How well do first-principles methods describe ZrTiSe4 (P2/m)?

### Volume
| source | value | notes |
|---|---|---|
| rVV10 | 24.22 Å³/atom | calculated |
| optB86b-vdW | 23.29 Å³/atom | calculated |
| vdW-DF2 | 26.88 Å³/atom | calculated |
| vdW-DF-C09 | 22.89 Å³/atom | calculated |
| r2SCAN+D4 | 24.21 Å³/atom | calculated |
| r2SCAN+D3 | 23.69 Å³/atom | calculated |
| PBE+D3(BJ) | 22.36 Å³/atom | calculated |
| HSE06+D3 | 22.04 Å³/atom | calculated |
| vdW-DF3-opt2 | 23.15 Å³/atom | calculated |
| r2SCAN+rVV10 | 23.85 Å³/atom | calculated |
| r2SCAN+D3(BJ) | 23.67 Å³/atom | calculated |
| rev-vdW-DF2 | 23.25 Å³/atom | calculated |
| DFT-LDA | 21.86 Å³/atom | calculated |
| HSE06+D3(BJ) | 22.02 Å³/atom | calculated |
| measured | 23.13 Å³/atom | diffraction |